Simulation summary

TPSS run on CsAcSe2 (space group P63/mmc), +1.6% biaxial strain in the (11-20) plane finished: volume = 40.0 Å³/atom
PET-OMAD-S (machine-learned potential) run on MgLaScIn (space group F-43m, cubic) finished: volume = 25.6 Å³/atom
r2SCAN+rVV10 run on AlB2-type TaB2 (space group P6/mmm) finished: volume = 9.1 Å³/atom [observed: volume 8.93 Å³/atom (diffraction)]
PBEsol+D3(BJ) run on Rb2TeBr3Cl3 (space group Cm, monoclinic) finished: volume = 28.7 Å³/atom